- ZrTaAs2 (space group P-6m2): PBEsol lowest q = 0 optical phonon frequency ν_opt (minus sign if imaginary) 84.01 cm^-1
- Zr4InGeN2 (space group P-6m2): rVV10 volume 17.1 A^3/atom
- zinc blende HgSe: N12 volume 29.6 A^3/atom; vs lab value: volume = 28.15 Å³/atom (diffraction)
- Sc3As2S (space group Immm), (100)-plane biaxial strain: -3%: r2SCAN volume 18.8 A^3/atom
- SrIn2 (space group Imma): PBEsol (remark: doubtful) direction-averaged ω_p 3.197 eV
- BaYPt2 (space group Amm2): PET-MAD-S 1.6 (machine-learned potential) lowest q = 0 optical phonon frequency ν_opt (minus sign if imaginary) 56.93 cm^-1
- Cu2CrScO4 (space group P2/m), on the lattice of Cu2CrGaO4: HSEsol maximum local spin moment 2.848 μ_B
- Ba3FeBi2O9 (space group P-3m1): r2SCAN+rVV10 computed E_gap 0.00 eV
- CsNaH4N2 (space group Pm): optB88-vdW computed direct band gap 1.440 eV
- MgTe (space group R3m), -0.5% biaxial strain in the (0001) plane: r2SCAN unit-cell edge length a 4.553 Å, length of lattice vector c 33.70 Å, density 3.753 g/cm3, average nearest-neighbor distance 2.792 Å, min. Te–1NN distance 2.791 Å, longest Te bond length in the first coordination shell 2.801 Å; vs lab value: unstrained MgTe (wurtzite, P63mc): density = 3.85 g/cm³
- La2PtCuGe2 (space group P-6m2): r2SCAN E_f -0.96 eV/atom
- ZrSnPtSe6 (space group Cm): r2SCAN+D3(BJ) volume 24.2 A^3/atom
- MgCdSeTe (space group R3m), at 1 GPa: r2SCAN computed E_gap 1.56 eV
- baddeleyite (ZrO2): MACE-MPA-0 (machine-learned potential) E_f -3.53 eV/atom; vs lab value: formation enthalpy = -1101 kJ/mol (monoclinic)
- K2S (space group Fm-3m), uniaxial strain ∥ [111]: +3%: WC strain energy 1.641 meV per atom, uniaxial stress (tension positive) 0.671 GPa
- Ag5BrI4 (space group I4/mmm), +2% biaxial strain in the (110) plane: HSE06 computed E_gap 1.77 eV
- ZrTaGa4Al6 (space group I-42m): vdW-DF-cx density of states within about 0.4 eV of the Fermi energy 0.404 states/eV per atom
- MgSnBi2 (space group I-42d): LDA volume 36.0 A^3/atom
- LuAl3O6 (space group R3): PBEsol volume 9.5 A^3/atom
- K2TeBr4I2 (space group I4/m), (001)-plane biaxial strain: -1.5%: TPSSh computed direct band gap 2.720 eV
- LaAl4 (space group I4/mmm): PBEsol lowest q = 0 optical phonon frequency ν_opt (minus sign if imaginary) 118.5 cm^-1
- Rb2LiGaF6 (space group Fm-3m): LDA computed E_gap 6.22 eV
- Au3Pd2In (space group P-6m2), in the Au3Ag2In lattice: PBEsol density of states within about 0.2 eV of the Fermi energy 0.455 states/eV per atom, direction-averaged ω_p 6.349 eV, ħω_p,ab 6.618 eV, free-carrier plasma energy in the c direction 5.774 eV, product of resistivity and electron mean free path, averaged over directions 10.70 10⁻¹⁶ Ω m², ρ_0λ within the basal plane 9.310 10⁻¹⁶ Ω m²
- CoTe5 (space group P2/m): HISS (remark: doubtful: it relaxed to a cell whose proportions differ from the given one's by over 8%) lowest q = 0 optical phonon frequency ν_opt (minus sign if imaginary) -98.71 cm^-1
- ordered Ba0.5Ca0.5O (space group Pmma): HSE06 computed E_gap 3.66 eV
- InTiAl2Sb4 (space group I-4): BLYP (remark: doubtful: it includes the strain energy of another functional's geometry) E_f -0.20 eV/atom
- ordered Ge0.375Si0.625 (space group P-4m2), (110)-plane biaxial strain: +2.4%: PBEsol strain energy 11.12 meV per atom, average in-plane stress (tensile positive) 3.446 GPa
- Ga2SbS4 (space group I4/m), (001)-plane biaxial strain: +2.4%: LAK (remark: doubtful: a missing or small moment may come from starting with too little spin, or none) density of states within about 0.2 eV of the Fermi energy 0.699 states/eV per atom
- CaAg2Se2 (space group P-3m1), in the SrAg2Se2 lattice: r2SCAN computed direct band gap 0.946 eV
- Nb3Al3Si2C4 (space group P-3m1): HSE06 c33 334.6 GPa, c44 48.07 GPa, ν_VRH 0.310, longitudinal sound velocity v_l (polycrystalline) 7.516 km s⁻¹, polycrystalline shear wave velocity 3.944 km s⁻¹, Debye temperature derived from elastic moduli 569.3 K
- WMo2 (space group Cmmm): LDA computed E_gap 0.00 eV
- NaIr3B (space group P6/mmm): PET-OMAD-S (machine-learned potential) (remark: without LO-TO splitting) maximum zone-center phonon frequency (no LO-TO splitting) 674 cm^-1